Computed values

r2SCAN+rVV10 predicts that Sc3AsSe6 (C2/c) has a calculated least direct gap of 1.27 eV.

r²SCAN gives Y2FeC (C2/m) a density of 4.98 g/cm³, an energy above competing phases of 244 meV/atom, a cohesive energy of 5.20 eV/atom and a states at Fermi level of 0.22 per eV per atom.

r²SCAN predicts that Ag2PbCdO4 (C2/m) has a formation energy of -0.78 eV per atom.

r²SCAN predicts that DyMn8Si (Cmcm) (remark: 4f moments left out) has a largest atomic moment of 3.84 μB, a magnetisation of 0.00 T and a size of the spin polarisation at Fermi level of 0.00 %.

r²SCAN gives V2NiH6 (Immm) a formation energy of -0.15 eV per atom.

r²SCAN predicts that SiP2O7 (C2/c) has a net magnetic moment of 0.00 μB per atom.

r2SCAN+U gives Mg3MnVO5 (Cm) a net magnetic moment of 0.00 μB per atom.

r2SCAN+rVV10 gives CuInO(AsO4) (P2_1/c) a formation energy of -1.43 eV per atom.

r2SCAN+rVV10 gives ZrSiSe4 (P21/c) a net magnetic moment of 0.00 μB per atom.

r2SCAN+U gives lithiophilite (LiMnPO4) a largest atomic moment of 4.24 μB, a magnetisation of 0.00 T and a lead of parallel spins over the best other order of -13 meV per magnetic atom. Experiment gives LiMnPO4 (Pnma) an ordered moment of 5.2 μB (olivine, for Mn, neutron diffraction).

HSE06 gives MgTe (F-43m) a calculated least direct gap of 3.33 eV. Experiment gives it a band gap of 3.67 eV (2 K).

r2SCAN+rVV10 gives NbP2Se7 (C2/m) (no spin) a density of 4.66 g/cm³ and a cohesive energy of 3.64 eV/atom.

r²SCAN gives Co3Al4 (R-3m) (remark: the magnetic order is undecided) a net magnetic moment of 0.00 μB per atom.

r2SCAN+rVV10 predicts that TlCd5O(OH)6F5 (Pm) has a net magnetic moment of 0.00 μB per atom.

r2SCAN+U gives Fe2O3 (P63/mmc) a density of 4.95 g/cm³. As measured, Fe2O3 (α, R-3c) has a density of 5.24 g/cm³ (mineral).

r²SCAN predicts that PdGa2O3 (Pm) (remark: the magnetic order is undecided) has a net magnetic moment of 0.02 μB per atom.

r2SCAN+U+rVV10 predicts that FeScSb2O6 (P-1) has a formation energy of -2.12 eV per atom.

r²SCAN gives K2LiSb3O9 (P-3) a density of 4.68 g/cm³, an energy above competing phases of 19 meV/atom and a cohesive energy of 4.19 eV/atom.

r²SCAN predicts that LiAl2O3F (R-3m) has a formation energy of -3.15 eV per atom.

HSE06 predicts that Na6P4O10·4H2O (P-1) has a calculated least direct gap of 4.98 eV.

r2SCAN+U gives AgV2O5 (C2) a calculated least direct gap of 1.03 eV.

the RPA on formation and cohesion (on r2SCAN's orbitals) predicts that B2As (C2/m) has a formation energy by the RPA of -0.15 eV per atom and a cohesive energy by the RPA of 4.82 eV per atom.

r²SCAN gives Pt3C (C2/m) a formation energy of 0.06 eV per atom.

r2SCAN+rVV10 gives Zn2OSe (P3) a formation energy of -1.17 eV per atom.